## hafnium titanate (I4₁/amd)
DFT-PBE results
static dielectric constant: 28.3
lab value: HfTiO4 (alloy, Pbcn): static permittivity 33 (293 K, dielectric measurement at 1 kHz)

## SnSi7 (P-43m)
PET-OMAD-S (machine-learned potential) results
remark: without LO-TO splitting
highest zone-center phonon: 476 cm⁻¹

## ScNbMo₂ (P2/m)
vdW-DF-cx results
density of states within about 0.2 eV of the Fermi level: 0.998 states/eV per atom
mean Fermi velocity: 4.033 10⁵ m/s

## GaSc₂BN₄ (P3m1)
DFT-PBE results
calculated smallest direct gap: 2.522 eV